{"compound": "TaSi2", "space_group": "I4/mmm", "method": "GGA-PBEsol", "elastic stiffness coefficient c13 [GPa]": 107.9, "elastic stiffness coefficient c33 [GPa]": 432.2, "elastic stiffness coefficient c44 [GPa]": 195.9, "Hill-averaged Poisson ratio": 0.192, "longitudinal acoustic velocity (polycrystalline average) [km/s]": 6.539, "transverse elastic wave velocity in the polycrystal [km/s]": 4.037, "experiment": "TaSi2 (P6422): Poisson's ratio = 0.19 (295 K, resonant ultrasound spectroscopy)"}
{"compound": "Al3PAs2", "space_group": "Cm", "method": "PET-OMAD-S (machine-learned potential)", "E_form [eV/atom]": -0.5}
{"compound": "Pb2HfTiO6", "space_group": "#160", "method": "WC", "calculated Eg^dir [eV]": 2.700}
{"compound": "TaSnS3Te", "space_group": "#156", "method": "optB88-vdW", "E_form [eV/atom]": -0.5}
{"compound": "ordered In0.5Ga0.5S", "space_group": "#187", "system": "+4.5% biaxial strain in the (0001) plane", "method": "PBE+D3(BJ)", "remark": "doubtful", "lowest Γ-point phonon frequency excluding acoustic modes (imaginary reported as negative) [cm^-1]": 29.54}
{"compound": "K2TaSbO6", "space_group": "#123", "method": "HSE03", "calculated energy gap [eV]": 1.6}
{"compound": "Li2CoNiO4", "space_group": "#74", "system": "started as Imma (form 1)", "method": "r²SCAN", "remark": "doubtful: it includes the strain energy of another functional's geometry", "E_form [eV/atom]": -1.7}
{"compound": "FeNiB2", "space_group": "#38", "method": "GGA-PBE", "net spin moment [μ_B/atom]": 0.3}
{"compound": "Mn3PtN", "space_group": "#166", "system": "at 4 GPa", "method": "r²SCAN", "net spin moment [μ_B/atom]": 0.0}
{"compound": "CoZrP2", "space_group": "#129", "system": "+1% uniaxial strain along [001]", "method": "GGA-PBE", "cell volume per atom [Å^3/atom]": 14}
{"compound": "Fe4Co2PtNi", "space_group": "Amm2", "system": "-2.4% uniaxial strain along [100]", "method": "PET-OMat-S (machine-learned potential)", "remark": "doubtful: it relaxed to a cell whose proportions differ from the given one's by over 8%", "cell volume per atom [Å^3/atom]": 12}
{"compound": "NaSr2LaTi4O12", "space_group": "P-42m", "system": "-1.6% biaxial strain in the (001) plane", "method": "r2SCAN+D3(BJ)", "cell volume per atom [Å^3/atom]": 11}
{"compound": "fluorite-type NiSi2", "system": "at 6 GPa", "method": "GGA-PBEsol", "a [Å]": 5.329, "density ρ [g/cm3]": 5.041, "nearest-neighbor distance averaged over all atoms [Å]": 2.308, "smallest first-neighbour distance of nickel [Å]": 2.308, "maximum first-shell bond length around nickel [Å]": 2.308, "relative volume change [%]": -3.394, "experiment": "NiSi2 (Fm-3m) at ambient pressure: a = 5.407 Å (bulk); NiSi2 (cubic, Fm-3m) at ambient pressure: density = 4.8 g/cm³ (calculated from X-ray lattice constants)"}
{"compound": "CuInSe2", "space_group": "#160", "system": "+2% uniaxial strain along [11-20], other dimensions held", "method": "GGA-PBEsol", "nearest-neighbor distance averaged over all atoms [Å]": 2.464, "smallest first-neighbour distance of copper [Å]": 2.409, "maximum first-shell bond length around copper [Å]": 2.493}
{"compound": "ordered Al0.5Ga0.5N", "space_group": "#26", "method": "PET-OMAD-S+D3(BJ) (machine-learned potential)", "E_form [eV/atom]": -1.1}
{"compound": "MgZnO2", "space_group": "C2/m", "method": "GGA-PBEsol", "a [Å]": 5.199, "cell parameter along the b axis [Å]": 8.995, "unit-cell edge length c [Å]": 5.205, "density ρ [g/cm3]": 5.292, "nearest-neighbor distance averaged over all atoms [Å]": 2.104, "interaxial angle β in the conventional cell [deg]": 109.7}
{"compound": "Zr3NbN4", "space_group": "#65", "system": "+2.25% shear strain between [001] and [010]", "method": "GGA-PBEsol", "density of states within about 0.2 eV of the Fermi energy [states/eV per atom]": 0.375, "energy difference ΔE with respect to the unstrained lattice [meV per atom]": 2.216, "shearing stress [GPa]": 2.768}
{"compound": "ScIn3O6", "space_group": "#164", "system": "+0.8% uniaxial strain along [11-20]", "method": "GGA-PBE", "mean ε_trans [%]": -0.314}
{"compound": "ordered Si0.5Ge0.5", "space_group": "#51", "system": "-3% biaxial strain in the (010) plane, other dimensions held", "method": "GGA-PBE", "remark": "without LO-TO splitting", "ω_max(Γ) [cm^-1]": 513, "experiment": "Si0.5Ge0.5 (diamond-type random alloy, Fd-3m): highest zone-centre phonon = 490 cm⁻¹ (film, 300 K, Raman scattering)"}
{"compound": "ordered Ga0.5Al0.5P", "space_group": "#156", "system": "at 0.5 GPa", "method": "GGA-PBEsol", "lowest Γ-point phonon frequency excluding acoustic modes (imaginary reported as negative) [cm^-1]": 85.87, "ε∞ (isotropic average)": 9.446}
{"compound": "TiCrN2", "space_group": "#123", "system": "+2.4% biaxial strain in the (110) plane", "method": "LDA", "density of states within about 0.2 eV of the Fermi energy [states/eV per atom]": 0.504, "avg. Fermi velocity vF [10⁵ m/s]": 4.252, "spin polarisation in the vicinity of the Fermi level [%]": 20.96, "largest local spin magnetic moment μ_spin [μB]": 2.139, "energy difference ΔE with respect to the unstrained lattice [meV per atom]": 20.85, "average in-plane normal stress (+ tensile, − compressive) [GPa]": 15.07}
{"compound": "IrCuGa6", "space_group": "#187", "system": "at 4 GPa", "method": "LDA", "calculated energy gap [eV]": 0.0}
{"compound": "rutile ZnF2", "space_group": "P42/mnm", "system": "+3% uniaxial strain along [001], other dimensions held", "method": "GGA-PBE", "electron effective mass [m0]": 0.43}
{"compound": "Ba4Ti2PtO10", "space_group": "#64", "system": "+3% uniaxial strain along [010]", "method": "optB88-vdW", "calculated energy gap [eV]": 2.0}